First-principles data

HfSnS2Te2 in #156; HSE06+D3(BJ); second-order elastic constant C33: 43.09 GPa; second-order elastic constant C44: 16.33 GPa; Poisson's ratio (Voigt–Reuss–Hill average): 0.266
Hg2AgAlS4 in #121; PBEsol; second-order elastic constant C33: 76.84 GPa; second-order elastic constant C44: 24.38 GPa; Poisson's ratio (Voigt–Reuss–Hill average): 0.376; polycrystalline longitudinal sound velocity: 3.880 km/s; speed of sound (shear waves, polycrystal): 1.730 km/s; θ_D from the mean sound velocity: 204.4 K
Ta2P in #189; PBEsol; second-order elastic constant C33: 366.7 GPa; second-order elastic constant C44: 132.2 GPa; Poisson's ratio (Voigt–Reuss–Hill average): 0.321; polycrystalline longitudinal sound velocity: 5.098 km/s; speed of sound (shear waves, polycrystal): 2.621 km/s; θ_D from the mean sound velocity: 352.2 K
scheelite-type lutetium orthovanadate in #88; PBEsol; second-order elastic constant C33: 232.0 GPa; second-order elastic constant C44: 59.09 GPa; Poisson's ratio (Voigt–Reuss–Hill average): 0.330; polycrystalline longitudinal sound velocity: 5.855 km/s; speed of sound (shear waves, polycrystal): 2.947 km/s; θ_D from the mean sound velocity: 439.3 K
Ta3Ni2 in #139; HSE06; second-order elastic constant C33: 286.9 GPa; second-order elastic constant C44: 114.5 GPa; Poisson's ratio (Voigt–Reuss–Hill average): 0.321
IrRuCu2Al4 in #156; PBEsol; second-order elastic constant C33: 273.9 GPa; second-order elastic constant C44: 47.41 GPa; Poisson's ratio (Voigt–Reuss–Hill average): 0.361; polycrystalline longitudinal sound velocity: 5.385 km/s; speed of sound (shear waves, polycrystal): 2.514 km/s; θ_D from the mean sound velocity: 346.9 K
Ba2TiTaO6 in #123; PBEsol; second-order elastic constant C33: 328.7 GPa; second-order elastic constant C44: 102.2 GPa; Poisson's ratio (Voigt–Reuss–Hill average): 0.249; polycrystalline longitudinal sound velocity: 6.591 km/s; speed of sound (shear waves, polycrystal): 3.812 km/s; θ_D from the mean sound velocity: 534.6 K
hexagonal close-packed calcium; PBEsol; second-order elastic constant C33: 41.99 GPa; second-order elastic constant C44: 8.03 GPa; maximum phonon frequency at Γ (simulation cell): 160.6 1/cm; Poisson's ratio (Voigt–Reuss–Hill average): 0.277; polycrystalline longitudinal sound velocity: 4.339 km/s; speed of sound (shear waves, polycrystal): 2.409 km/s [lab value: Ca (Fm-3m): Poisson's ratio 0.31 (348 K), transverse speed of sound 2.49 km/s; Ca (α (Cu type, fcc), Fm-3m): longitudinal speed of sound 4180 m/s]
Cs2HgGeSe4 in #82; PBEsol; second-order elastic constant C33: 22.19 GPa; second-order elastic constant C44: 6.98 GPa; maximum phonon frequency at Γ (simulation cell): 260.8 1/cm; Poisson's ratio (Voigt–Reuss–Hill average): 0.365; polycrystalline longitudinal sound velocity: 2.409 km/s; speed of sound (shear waves, polycrystal): 1.111 km/s
NaCd2GaO4 in #121; PBEsol; second-order elastic constant C33: 75.44 GPa; second-order elastic constant C44: 42.71 GPa; Poisson's ratio (Voigt–Reuss–Hill average): 0.382; polycrystalline longitudinal sound velocity: 4.501 km/s; speed of sound (shear waves, polycrystal): 1.965 km/s; θ_D from the mean sound velocity: 270.3 K
TiPtGe in P-6m2; HSE06; second-order elastic constant C33: 266.3 GPa; second-order elastic constant C44: 71.91 GPa; Poisson's ratio (Voigt–Reuss–Hill average): 0.330; polycrystalline longitudinal sound velocity: 4.987 km/s; speed of sound (shear waves, polycrystal): 2.510 km/s; θ_D from the mean sound velocity: 338.4 K
Ti3RuAl2 in #123; PBEsol; second-order elastic constant C33: 124.4 GPa; second-order elastic constant C44: 70.87 GPa; orientationally averaged unscreened plasma frequency: 3.536 eV; ħω_p,ab: 3.888 eV; c-axis unscreened plasma energy: 2.699 eV; direction-averaged ρλ: 10.37 10⁻¹⁶ Ω m²
Ga4BSb5 in R3m; PBEsol; second-order elastic constant C33: 124.3 GPa; second-order elastic constant C44: 31.16 GPa; Poisson's ratio (Voigt–Reuss–Hill average): 0.253; H_V (empirical estimate): 5.147 GPa; polycrystalline longitudinal sound velocity: 4.265 km/s; speed of sound (shear waves, polycrystal): 2.452 km/s
YZrTi2P2 in I4mm; PBEsol; second-order elastic constant C33: 247.9 GPa; second-order elastic constant C44: 89.99 GPa; Poisson's ratio (Voigt–Reuss–Hill average): 0.247; polycrystalline longitudinal sound velocity: 6.605 km/s; speed of sound (shear waves, polycrystal): 3.830 km/s; θ_D from the mean sound velocity: 491.4 K
Sn3Ge2CPb2 in #160; r2SCAN; second-order elastic constant C33: 93.65 GPa; second-order elastic constant C44: 19.76 GPa; maximum phonon frequency at Γ (simulation cell): 599.1 1/cm; Poisson's ratio (Voigt–Reuss–Hill average): 0.277; polycrystalline longitudinal sound velocity: 3.383 km/s; speed of sound (shear waves, polycrystal): 1.878 km/s
Sr4PBiO in #107; PBEsol; second-order elastic constant C33: 78.06 GPa; second-order elastic constant C44: 25.31 GPa; Poisson's ratio (Voigt–Reuss–Hill average): 0.235; polycrystalline longitudinal sound velocity: 4.040 km/s; speed of sound (shear waves, polycrystal): 2.377 km/s; θ_D from the mean sound velocity: 256.6 K
Ca2HgNBi in #123; r2SCAN; second-order elastic constant C33: 103.3 GPa; second-order elastic constant C44: 39.00 GPa; Poisson's ratio (Voigt–Reuss–Hill average): 0.271; polycrystalline longitudinal sound velocity: 3.799 km/s; speed of sound (shear waves, polycrystal): 2.129 km/s; θ_D from the mean sound velocity: 250.4 K
Mo4Rh in #166; PBEsol; second-order elastic constant C33: 462.9 GPa; second-order elastic constant C44: 97.00 GPa; orientationally averaged unscreened plasma frequency: 5.197 eV; ħω_p,ab: 4.801 eV; direction-averaged ρλ: 8.197 10⁻¹⁶ Ω m²; product of resistivity and electron mean free path in the ab plane: 9.280 10⁻¹⁶ Ω m²
Ti2Mo2S5Te3 in P3m1; rVV10; second-order elastic constant C33: 52.31 GPa; second-order elastic constant C44: 8.37 GPa; Poisson's ratio (Voigt–Reuss–Hill average): 0.333
ZrRu4Ga3 in #123; HSE06; second-order elastic constant C33: 374.4 GPa; second-order elastic constant C44: 98.94 GPa; Poisson's ratio (Voigt–Reuss–Hill average): 0.295; polycrystalline longitudinal sound velocity: 5.930 km/s; speed of sound (shear waves, polycrystal): 3.195 km/s; θ_D from the mean sound velocity: 437.5 K
RbCl2F in #123; BEEF-vdW; second-order elastic constant C33: 54.25 GPa; second-order elastic constant C44: 0.42 GPa; Poisson's ratio (Voigt–Reuss–Hill average): 0.379
CaZnGa3 in #119; PBEsol; second-order elastic constant C33: 147.2 GPa; second-order elastic constant C44: 43.45 GPa; orientationally averaged unscreened plasma frequency: 5.054 eV; ħω_p,ab: 5.710 eV; c-axis unscreened plasma energy: 3.378 eV; direction-averaged ρλ: 19.36 10⁻¹⁶ Ω m²
silver tetrachlorogallate in #82; PBEsol; second-order elastic constant C33: 11.71 GPa; second-order elastic constant C44: 4.83 GPa; Poisson's ratio (Voigt–Reuss–Hill average): 0.285; polycrystalline longitudinal sound velocity: 1.784 km/s; speed of sound (shear waves, polycrystal): 0.978 km/s; θ_D from the mean sound velocity: 106.6 K
SrAg2S2 in #139; r2SCAN; second-order elastic constant C33: 114.2 GPa; second-order elastic constant C44: 7.61 GPa; Poisson's ratio (Voigt–Reuss–Hill average): 0.366; polycrystalline longitudinal sound velocity: 3.992 km/s; speed of sound (shear waves, polycrystal): 1.835 km/s; θ_D from the mean sound velocity: 221.4 K